Simulation summary

Formula	Space group	Case	Functional	Remark	Result	experiment
In7N2PAs4	Imm2	neutral N vacancy (site 1 of 2), 28-atom cell, from the pure elements	r2SCAN	-	defect formation energy 0.3 eV	-
HfNbTe4	P-3m1	Ta substituting for Nb, 1 in 4	r2SCAN	doubtful: it includes the strain energy of another functional's geometry	energy of substitution 0.3 eV	-
Fe6 Ge4 Hf1 Si2	P6/mmm	Co_Fe, 1-in-18 replacement	PBEsol	doubtful	mean density of states in a window of roughly ±0.4 eV centred on E_F 0.872 states/eV per atom; spin polarisation in the vicinity of the Fermi level -2.17 %; net magnetic moment of the simulation cell (spin only) 1.175 μ_B; maximum local spin moment 1.577 μ_B	-
1T-PtS2	P-3m1	-	HSE06+D3	-	calculated band gap 1.3 eV	band gap = 0.7 eV (powder, quoted from Hulliger)